formula & space group & system & method & result & lab value \\
\hline
NiAs-type CoSe & P63/mmc & double counting: fixed, kelvin: 600 & PBEsol+DMFT at 600 K with a fixed double counting, paramagnetic & paramagnetic DMFT band gap 0.0 eV; mass enhancement m*/m from DFT+DMFT 2.8; Sommerfeld coefficient γ per formula unit from DMFT 14.9 mJ/(mol K²); largest long-time local moment (z component, paramagnetic DMFT) 0.8 μ_B; largest DMFT instantaneous local moment m$_{inst}$ along the spin quantisation axis 1.59 μ_B & - \\
triclinic FrFeSn$_{2}$O$_{6}$ & P$\bar{1}$ & double counting: following, kelvin: 600 & PBEsol+DMFT at 600 K, paramagnetic & paramagnetic DMFT band gap 3.0 eV; largest long-time local moment (z component, paramagnetic DMFT) 4.7 μ_B; largest DMFT instantaneous local moment m$_{inst}$ along the spin quantisation axis 4.76 μ_B & - \\
hexagonal NbMnSi & P$\bar{6}$2m & double counting: fixed, kelvin: 600 & PBEsol+DMFT at 600 K with a fixed double counting, paramagnetic & paramagnetic DMFT band gap 0.0 eV; mass enhancement m*/m from DFT+DMFT 3.1; Sommerfeld coefficient γ per formula unit from DMFT 25.4 mJ/(mol K²); largest long-time local moment (z component, paramagnetic DMFT) 1.6 μ_B; largest DMFT instantaneous local moment m$_{inst}$ along the spin quantisation axis 2.46 μ_B & - \\
alpha-Sr2VO4 & I4/mmm & double counting: following, kelvin: 600 & PBEsol+DMFT at 600 K, paramagnetic & paramagnetic DMFT band gap 0.0 eV; mass enhancement m*/m from DFT+DMFT 2.2; Sommerfeld coefficient γ per formula unit from DMFT 33.9 mJ/(mol K²); largest long-time local moment (z component, paramagnetic DMFT) 0.7 μ_B; largest DMFT instantaneous local moment m$_{inst}$ along the spin quantisation axis 1.58 μ_B & Sr2VO4 (I4/mmm): band gap = 0.2 eV (film, optical conductivity) \\
Cs6V2Cl5F7 & P4/mmm & double counting: following, kelvin: 600 & PBEsol+DMFT at 600 K, paramagnetic & paramagnetic DMFT band gap 1.8 eV; largest long-time local moment (z component, paramagnetic DMFT) 2.0 μ_B; largest DMFT instantaneous local moment m$_{inst}$ along the spin quantisation axis 2.08 μ_B & - \\
LiCaNi4 & F-43m & double counting: fixed, kelvin: 600 & PBEsol+DMFT at 600 K with a fixed double counting, paramagnetic & paramagnetic DMFT band gap 0.0 eV; mass enhancement m*/m from DFT+DMFT 1.6; Sommerfeld coefficient γ per formula unit from DMFT 13.9 mJ/(mol K²); largest long-time local moment (z component, paramagnetic DMFT) 0.1 μ_B; largest DMFT instantaneous local moment m$_{inst}$ along the spin quantisation axis 0.97 μ_B & - \\
tetragonal La$_{2}$Co$_{2}$GeSi & P4mm & double counting: fixed, kelvin: 600 & PBEsol+DMFT at 600 K with a fixed double counting, paramagnetic & paramagnetic DMFT band gap 0.0 eV; mass enhancement m*/m from DFT+DMFT 1.8; Sommerfeld coefficient γ per formula unit from DMFT 29.7 mJ/(mol K²); largest long-time local moment (z component, paramagnetic DMFT) 0.4 μ_B; largest DMFT instantaneous local moment m$_{inst}$ along the spin quantisation axis 1.47 μ_B & - \\
cubic MnCoNiAl & F$\bar{4}$3m & double counting: fixed, kelvin: 600 & PBEsol+DMFT at 600 K with a fixed double counting, paramagnetic & paramagnetic DMFT band gap 0.0 eV; largest long-time local moment (z component, paramagnetic DMFT) 3.4 μ_B; largest DMFT instantaneous local moment m$_{inst}$ along the spin quantisation axis 3.58 μ_B & - \\
low-temperature 2H-BaMnO$_{3}$ & - & double counting: following, kelvin: 600 & PBEsol+DMFT at 600 K, paramagnetic & paramagnetic DMFT band gap 1.6 eV; largest long-time local moment (z component, paramagnetic DMFT) 2.9 μ_B; largest DMFT instantaneous local moment m$_{inst}$ along the spin quantisation axis 3.11 μ_B & - \\
calcite-type CrBO$_{3}$ & - & u: 5.7, j: 0.4, double counting: following, kelvin: 600 & PBEsol+DMFT at 600 K with U = 5.7 eV and J = 0.4 eV, paramagnetic & paramagnetic DMFT band gap 2.8 eV; largest long-time local moment (z component, paramagnetic DMFT) 2.9 μ_B; largest DMFT instantaneous local moment m$_{inst}$ along the spin quantisation axis 3.03 μ_B & - \\
tetragonal YCrFeSi$_{2}$ & P4/nmm & double counting: fixed, kelvin: 600 & PBEsol+DMFT at 600 K with a fixed double counting, paramagnetic & paramagnetic DMFT band gap 0.0 eV; long-time local moment from DMFT 2.5 μ_B; equal-time local moment from DMFT 3.06 μ_B & - \\
cubic Co$_{3}$Rh$_{4}$Ga & Im$\bar{3}$m & double counting: fixed, kelvin: 600 & PBEsol+DMFT at 600 K with a fixed double counting, paramagnetic & paramagnetic DMFT band gap 0.0 eV; mass enhancement m*/m from DFT+DMFT 4.3; Sommerfeld coefficient γ per formula unit from DMFT 321.9 mJ/(mol K²); largest long-time local moment (z component, paramagnetic DMFT) 1.7 μ_B; largest DMFT instantaneous local moment m$_{inst}$ along the spin quantisation axis 1.97 μ_B & - \\